First-principles data

According to r2SCAN, CrSi in P213 has a largest local moment of 1.92 Bohr magnetons, a magnetisation μ0M of 0.00 T, an absolute spin polarisation at the Fermi level of 0.0 % and an energy change from FM to the most stable non-FM ordering of -20 meV per magnetic atom. At the r²SCAN+rVV10 level, Cs2AcN3Te2 in P-3m1, trigonal shows a cell volume per atom of 36 A^3/atom. At the r2SCAN level, Lu2CuAlO5 in P-6m2 shows a magnetic moment per atom of 0.0 μB per atom. According to HSE06, Ta2Hf3O11 in P21/c, monoclinic has a calculated minimum direct energy gap of 5.09 eV, a ρ of 9.49 g/cm^3 and a formation energy with respect to competing phases of 29 meV/atom. At the r2SCAN level, strontium oxyorthosilicate in P4/ncc, tetragonal (spin-restricted) shows a calculated Eg of 4.7 eV. According to r²SCAN+U, Co2Ni2O5 in C2/m, monoclinic has a calculated Eg of 2.5 eV. At the r2SCAN level, Ir6Os2HfSc in Amm2, orthorhombic shows a rigidity modulus of 153 GPa and a Young modulus of 391 GPa. According to r²SCAN+rVV10, HfCsO2F in P4/mmm, tetragonal has a ΔEf of -3.3 eV/atom. At the r2SCAN level, Hg2K in P-62c, hexagonal shows a cell volume per atom of 31 A^3/atom. In the lab, Hg2K (Imma) shows a volume of 30.55 Å³/atom (diffraction). At the r2SCAN level, Ca2AsI in R-3m, rhombohedral (spin-restricted) shows a ΔEf of -1.6 eV/atom. At the r²SCAN+U+rVV10 level, MnK2I4 in P21/m, monoclinic shows a ΔEf of -1.3 eV/atom. According to r2SCAN, Cu2LaLiO4 in P42/mmc, tetragonal has a magnetic moment per atom of 0.0 μB per atom. At the PBE level, IrHo in Pm-3m, cubic shows a ρ of 14.96 g/cm^3, a formation energy with respect to competing phases of -17 meV/atom and a density of states at the Fermi level of 0.44 per eV per atom. According to G0W0 from HSE06, Mg2CaSrSi2 in P4mm, tetragonal (start: HSE06) has a minimum direct G0W0 band gap (HSE06 starting point) of 0.56 eV and a difference between the lowest direct and fundamental band gaps (E_dir − Eg) from G₀W₀ on top of HSE06 of 0.01 eV. According to PBE, SnP2S6 in R3, rhombohedral has a ρ of 2.52 g/cm^3, a formation energy with respect to competing phases of -11 meV/atom and a crystal binding energy relative to isolated atoms of 3.44 eV/atom. According to r2SCAN, LiScO2 in I41/amd has a rigidity modulus of 87 GPa and a Young modulus of 214 GPa.